## tetragonal lanthanum carbide (space group I4/mmm), at p = 4 GPa
PET-OMat-S (machine-learned potential) results
cell volume per atom: 16.4 Å^3/atom
lab value: LaC2 (I4/mmm) at ambient pressure: volume = 16.95 Å³/atom (diffraction)

## zinc-blende AlP (space group F-43m)
GFN1-xTB (tight binding) results
cell volume per atom: 21.5 Å^3/atom